First-principles data

ZnBeS2 in Pna21, Sb substituting for Zn (Sb_Zn), 1-in-8 replacement | DFT (r2SCAN) | substitution energy E_sub 4.10 eV
ZnSrLiF6 in P312 | DFT (r2SCAN) | a 5.133 Å | length of lattice vector c 5.235 Å
cubic germanium telluride in Fm-3m | vdW-DF3-opt2 | bulk elastic modulus 50 GPa [measured: GeTe (R3m): bulk modulus 36.7 GPa (resonant ultrasound spectroscopy at room temperature)]
In3AlP2Sb2 in Pm | DFT (r2SCAN) | calculated largest gap near E_F 0.345 eV | calculated energy gap between occupied and unoccupied states 0.345 eV
Ba4P2O (1 1 0) surface in Cmce, film thickness 9.7 Å | HISS+SOC | ionization energy 2.82 eV
YRu2Zn2C in P4/mmm | MVS | D(E) averaged from about 0.4 eV below to about 0.4 eV above E_F 0.470 states/eV per atom
alpha′-InAg3, Ti substituting for In (Ti_In), 1-in-8 replacement | MACE-MPA-0 (machine-learned potential) | substitution energy E_sub 0.85 eV
Ti3Sb (1 1 1) surface in Pm-3m, film thickness 11.8 Å | DFT (PBEsol) | specific surface energy 1.46 J/m²
CrNaRb2F6 in Fm-3m, Cs substituting for Rb (Cs_Rb), 1-in-6 replacement | hybrid DFT (HSE06) | calculated largest gap near E_F 5.791 eV | calculated energy gap between occupied and unoccupied states 5.791 eV | net μ_spin per cell 9 μ_B | maximum local spin moment 2.584 μ_B
Ag3TeS3F in R3m | hybrid DFT (HSE06) | E_onset (α = 10 μm⁻¹) 2.958 eV | reflectance R at λ = 589 nm 17.07 % | 589 nm refractive index 2.408 | imaginary part of the refractive index at 589 nm 0.000 | 193 nm refractive index 2.078 | imaginary part of the refractive index at 193 nm 0.939
OsRb2F2Cl4 in C2/m, neutral antisite Os on the Rb sublattice (Os_Rb), pure-element reservoirs, 36-atom supercell | r2SCAN+D3(BJ)-ATM (remark: doubtful: it includes the strain energy of another functional's geometry) | formation energy 7.82 eV
Zr4SnS8 in R-3m, neutral Zr interstitial, 26-atom cell | DFT (PBEsol) | D(E) averaged from about 0.4 eV below to about 0.4 eV above E_F 0.443 states/eV per atom
B-Ta2O5 in C2/c, Sb substituting for Ta, 1 in 8 | PBE0 | calculated largest gap near E_F 5.346 eV | calculated energy gap between occupied and unoccupied states 5.346 eV [measured: undoped Ta2O5 (phase not stated): band gap 4.0 eV]
SnIn2 (0 0 1) surface in C2/m, film thickness 13.0 Å | DFT (r2SCAN) | D(E) averaged from about 0.2 eV below to about 0.2 eV above E_F 0.398 states/eV per atom
Ir6FeW in P4/mmm, neutral antisite Ir on the Fe sublattice (Ir_Fe), 32 atoms/cell | PBEsol+DMFT | largest persistent d-electron local moment in the paramagnet 2.531 μ_B | largest unscreened (instantaneous) d-shell local moment 2.782 μ_B
Rb2Ag2HfS4 in C222, Sb substituting for Hf, 1 in 4 | OFR2 | net μ_spin per cell 1 μ_B | maximum local spin moment 0.140 μ_B
Mo3Ti2 (11-20) surface in R-3m, film thickness 6.6 Å | DFT-LDA | calculated E_gap 0.00 eV
RuTl2Cl2Br4 (1 1 0) surface in C2/m, film thickness 17.0 Å | PBEsol+DMFT | largest persistent d-electron local moment in the paramagnet 1.721 μ_B | largest unscreened (instantaneous) d-shell local moment 2.121 μ_B
TiRh3 in Pm-3m, Fe substituting for Ti, 1 in 8 | SOGGA | D(E) averaged from about 0.4 eV below to about 0.4 eV above E_F 0.929 states/eV per atom | DOS spin polarization near E_F 4.66 % | net μ_spin per cell 2.59 μ_B | maximum local spin moment 2.892 μ_B
CuAg5 (0 1 0) surface in Amm2, film thickness 5.6 Å | hybrid DFT (HSE06) (remark: doubtful: it includes the strain energy of another functional's geometry) | specific surface energy 0.95 J/m²
ZnPdLa2 in P21/m, Ga substituting for Zn (Ga_Zn), 1-in-8 replacement | DFT (PBEsol) | substitution energy E_sub -0.53 eV
ZrTaRu, (110) film, about 11 Å thick | DFT (PBEsol) | calculated E_gap 0.00 eV
NbTa2VC4 (11-20) surface in R-3m, film thickness 4.6 Å | hybrid DFT (HSE06) (remark: doubtful: it includes the strain energy of another functional's geometry) | specific surface energy 3.59 J/m²
Rh2RuZr3 (10-10) surface in P-3m1, film thickness 4.0 Å | hybrid DFT (HSE06) | calculated E_gap 0.00 eV